DFT results

Y$_2$NBi (P4/nmm) by r²SCAN+rVV10 -> volume 23.1 Å³ per atom
PdNb2Se5S (Cm) by rVV10 -> volume 22.5 Å³ per atom
Y5SiSe5 (C2/m) by SevenNet-l3i5 (machine-learned potential) -> volume 26.6 Å³ per atom
Ti$_2$Ni$_2$GeSi (Pmc2$_1$) by SevenNet-l3i5 (machine-learned potential) -> volume 13.6 Å³ per atom
Rb$_2$KNb$_3$O$_9$ (P3m1) by AM05 -> volume 13.3 Å³ per atom
Y$_2$GaSn$_2$ (C2/m) by MACE-MPA-0 (machine-learned potential) -> volume 25.9 Å³ per atom
Al$_6$PSb$_5$ (Pmm2) by r²SCAN -> volume 27.8 Å³ per atom
AgIn$_4$ (I4/m) by r²SCAN -> volume 23.9 Å³ per atom
In$_2$Ga$_6$AsP$_3$Sb$_4$ (Fmm2) by HSE06 -> volume 26.2 Å³ per atom
CsRbSe6 (P1) by HSE06 -> volume 36.7 Å³ per atom
Na2CdSiSe4 (I-4) by PBEsol -> volume 27.4 Å³ per atom
Mo$_8$Cr (I4/mmm) by r²SCAN -> volume 15.2 Å³ per atom
KAgSe (P4/nmm) by MACE-MPA-0+D3(BJ) (machine-learned potential) -> volume 25.0 Å³ per atom [experimental value: volume 25.84 Å³/atom (diffraction)]
Rb$_2$GeClI$_2$Br (Immm) by HSE06 -> volume 38.8 Å³ per atom
Co$_4$Pt$_3$ (I4/mmm) by r²SCAN -> volume 12.9 Å³ per atom
AgCo$_3$IrAl$_3$ (P4mm) by r²SCAN -> volume 13.5 Å³ per atom
ordered Pt$_3$Si$_{0.5}$Ge$_{0.5}$ (I$\bar{4}$2m) by HSE06 -> volume 14.9 Å³ per atom
Hf$_2$Ta$_2$C$_3$ (R3m) by PBEsol -> volume 12.9 Å³ per atom
ScPd$_6$Pb$_2$ (P$\bar{6}$2m) by PET-OMAD-S (machine-learned potential) -> volume 17.2 Å³ per atom
SnScGe2 (Cmcm) by r²SCAN -> volume 20.6 Å³ per atom
TiNb (P4/nmm) by PET-OMAD-S (machine-learned potential) -> volume 17.0 Å³ per atom
AgZnGa (P3m1) by r²SCAN -> volume 16.2 Å³ per atom
CdSnSb2 (I-42d) by WC -> volume 34.9 Å³ per atom
CaLaCo$_4$As$_4$ (P4/mmm) by PET-OMat-S (machine-learned potential) -> volume 17.0 Å³ per atom
CsScS$_2$ (R3m) by r²SCAN+rVV10+SOC -> volume 25.6 Å³ per atom
TaGaOBr$_4$ (P1) by rev-vdW-DF2 -> volume 26.0 Å³ per atom
BaCaAu$_2$As$_2$ (P$\bar{3}$m1) by PBEsol -> volume 23.9 Å³ per atom
SnPtO$_4$ (Cmmm) by PBEsol -> volume 11.5 Å³ per atom
In4AlSb5 (I-4m2) by r²SCAN -> volume 34.0 Å³ per atom
CdHg2S3 (Cc) by r²SCAN -> volume 25.8 Å³ per atom
ZnRh2B (P21/m) by PET-OMat-S (machine-learned potential) -> volume 12.2 Å³ per atom
SmAsTe (Pnma) by SevenNet-l3i5 (machine-learned potential) -> volume 26.7 Å³ per atom [experimental value: volume 25.89 Å³/atom (293 K, diffraction)]